GaAl2YN4 in No. 139 by DFT (PBEsol) → computed band gap Eg 1.50 eV
GeH4 in No. 63 by DFT (LDA) → mean density of states in a window of roughly ±0.2 eV centred on EF 0.134 states/eV per atom
TaAs in No. 225 by DFT (PBEsol) → mean density of states in a window of roughly ±0.2 eV centred on EF 0.759 states/eV per atom, average electron speed at the Fermi level 6.252 10⁵ m/s, G_VRH 47.61 GPa, isotropic Young's modulus in the Voigt–Reuss–Hill (VRH) scheme 130.7 GPa, relative energy E_rel (reference: I41md structure) 585.5 meV/atom
Co2Cu3 in R-3m, -0.5% biaxial strain in the (0001) plane by MEAM (force field) → strain energy per atom 0.554 meV/atom, average in-plane normal stress (+ tensile, − compressive) -1.536 GPa
YKS2 in No. 166, at 1 gigapascals by DFT (PBE) → computed band gap Eg 2.32 eV; vs measured: YKS2 (R-3m): band gap = 4.01 eV (doped, band edge in photoluminescence excitation)
NiCo6Cu in No. 6 by DFT (PBE) → mean density of states in a window of roughly ±0.2 eV centred on EF 1.099 states/eV per atom, spin polarisation near the Fermi level -72.41 %, largest on-site spin moment 1.686 μB
α-Li3N, +3% (10-10) biaxial strain by DFT (r2SCAN) → computed Eg^dir 1.412 eV
CuNiWTi in No. 99 by DFT (PBEsol) → mean density of states in a window of roughly ±0.2 eV centred on EF 0.735 states/eV per atom, average electron speed at the Fermi level 2.598 10⁵ m/s
ordered Hf0.75Zr0.25O2 in No. 121 by DFT (PBE) → electron effective mass m* 0.91 m₀
TiRuIrAl in P4mm, +3.6% biaxial strain in the (110) plane, other dimensions held by DFT (PBEsol) → strain energy per atom 56.00 meV/atom, average in-plane normal stress (+ tensile, − compressive) 16.82 GPa
CrMoW3N5 in No. 156, ε = +1% along [0001], all other strain components zero by DFT (PBEsol) → mean nearest-neighbour distance 2.141 Å, shortest W nearest-neighbour distance 2.136 Å, maximum first-shell W–neighbour separation r_max 2.211 Å
NaH2AlCO5 in No. 74 by DFT (LDA) → cell volume per atom 9.3 Å³ per atom; vs measured: volume = 9.84 Å³/atom (diffraction)
NbHfCaSrO6 in No. 216 by DFT (PBEsol) → cell volume per atom 13.2 Å³ per atom
Ta3NbSe16I2 in F222, +2% uniaxial strain along [001] by DFT (PBEsol) → computed band gap Eg 0.23 eV
InGa2Al3N6 in Cm, -1.5% uniaxial strain along [100] by DFT (PBEsol) → cell volume per atom 11.4 Å³ per atom
Zr3Hf2CN4 in No. 166 by DFT (r2SCAN) → mean density of states in a window of roughly ±0.2 eV centred on EF 0.289 states/eV per atom